MACE-MPA-0 (machine-learned potential) run on rhombohedral Li2TaNbO6 in R-3, rhombohedral, uniaxially strained by +1.6% along [1-100] finished: volume = 11.1 Å³ per atom
LDA run on orthorhombic Y3BiO4Se2 in Amm2, orthorhombic, biaxially strained by +0.5% in the (010) plane finished: volume = 17.1 Å³ per atom
PBEsol run on tetragonal BaSrTiHfO6 in I-4, tetragonal finished: volume = 13.0 Å³ per atom
vdW-DF-cx run on CaCl2-type CaBr2 in Pnnm, -1.2% biaxial strain in the (100) plane finished: volume = 31.9 Å³ per atom [experiment: unstrained CaBr2 (Pnnm): volume 32.74 Å³/atom (diffraction)]
PET-OMat-S (machine-learned potential) run on Ba2Mn2Sb2O in P63/mmc, -1% uniaxial strain along [0001] finished: volume = 29.0 Å³ per atom [experiment: unstrained Ba2Mn2Sb2O (P63/mmc): volume 27.50 Å³/atom (diffraction)]
r²SCAN run on tetragonal ordered ZnS0.5Se0.5 in P-4m2, tetragonal, biaxially strained by +0.75% in the (001) plane finished: volume = 21.2 Å³ per atom
PET-MAD-S 1.6 (machine-learned potential) run on wurtzite beryllium selenide in P6_3mc, hexagonal finished: volume = 17.3 Å³ per atom
rev-vdW-DF2 run on trigonal ordered Sn0.5Ge2.5C in P3m1, trigonal finished: volume = 20.2 Å³ per atom
r²SCAN run on orthorhombic ZnSiO3 (zinc metasilicate) in Ibam, orthorhombic, starting from the Ibam structure finished: volume = 13.9 Å³ per atom [experiment: ZnSiO3 (C2/c): volume 11.05 Å³/atom (diffraction)]
MACE-MPA-0 (machine-learned potential) run on orthorhombic CuTaS3 in Pnma, orthorhombic, biaxially strained by +0.5% in the (001) plane finished: volume = 20.8 Å³ per atom [experiment: unstrained CuTaS3 (Pnma): volume 19.80 Å³/atom (diffraction)]
EAM (force field) run on orthorhombic ordered W0.25Mo0.75 in Pmma, orthorhombic, uniaxially strained by +2.4% along [001] finished: volume = 15.9 Å³ per atom
PET-MAD-S 1.6+D3(BJ) (machine-learned potential) run on orthorhombic ZrGeTe4 in Cmc2_1, orthorhombic finished: volume = 29.5 Å³ per atom [experiment: volume 29.04 Å³/atom (150 K, diffraction)]
optB88-vdW run on cubic PbTiO3 in Pm-3m finished: volume = 12.6 Å³ per atom [experiment: PbTiO3 (P4mm): volume 12.66 Å³/atom (90 K, diffraction)]
PET-OMat-S (machine-learned potential) run on MnGa4 in Im-3m, +3.6% biaxial strain in the (001) plane finished: volume = 18.5 Å³ per atom
rigid-ion Morse (force field) run on orthorhombic Ba3Ti2SnO9 in Cmmm, orthorhombic, biaxially strained by -1% in the (001) plane finished: volume = 13.1 Å³ per atom
PBEsol run on orthorhombic TiNbSi2 in Pmm2, orthorhombic finished: volume = 14.9 Å³ per atom
MACE-MPA-0 (machine-learned potential) run on tetragonal Mg6AuAg in P4/mmm, tetragonal, ordered, space group P4/mmm, 33% unlike pairs finished: volume = 19.7 Å³ per atom
SevenNet-l3i5 (machine-learned potential) run on cubic Ti2Zn3Sb4 in P-43m, cubic, pressure: 1 GPa finished: volume = 26.2 Å³ per atom
r2SCAN+D3(BJ) run on rhombohedral AuGaNI in R3m, rhombohedral finished: volume = 21.1 Å³ per atom
PET-OMat-S (machine-learned potential) run on ScGa4Al3N8 in Pm finished: volume = 11.7 Å³ per atom
PBE run on trigonal Ga3PAs2 in P3m1, trigonal finished: volume = 22.7 Å³ per atom
r²SCAN run on rhombohedral Y2InGaO6 in R3, rhombohedral, pressure: 8 GPa finished: volume = 12.3 Å³ per atom
PBE run on trigonal ZrTaAlC in P3m1, trigonal finished: volume = 15.8 Å³ per atom
MACE-MPA-0 (machine-learned potential) run on tetragonal RhNiAl2 in P4/mmm, tetragonal, pressure: 1.5 GPa finished: volume = 12.7 Å³ per atom
PBE run on tetragonal Ta3W2Pt5 in P4/mmm, tetragonal, biaxially strained by -0.75% in the (001) plane finished: volume = 15.8 Å³ per atom
PBEsol run on K3TaNb2O9 in Cmmm, +1.6% biaxial strain in the (001) plane finished: volume = 13.0 Å³ per atom
MEAM (force field) run on trigonal MnFeNi in P3m1, trigonal finished: volume = 11.7 Å³ per atom
PET-MAD-S 1.6+D3(BJ) (machine-learned potential) run on hexagonal ZnO (zinc oxide) in P6_3/mmc, hexagonal finished: volume = 13.3 Å³ per atom [experiment: ZnO (P63mc): volume 11.90 Å³/atom (293 K, diffraction)]
EAM (force field) run on hexagonal ordered W0.5Mo0.5Co3 in P-6m2, hexagonal finished: volume = 12.2 Å³ per atom
LDA run on monoclinic PbGeO2 in Cm, monoclinic finished: volume = 16.1 Å³ per atom
PBE run on Ir5Sn7 in I4mm, -1.5% biaxial strain in the (001) plane finished: volume = 20.1 Å³ per atom
PBEsol run on monoclinic La2ScAlO6 in C2/m, monoclinic, biaxially strained by +3% in the (100) plane finished: volume = 12.4 Å³ per atom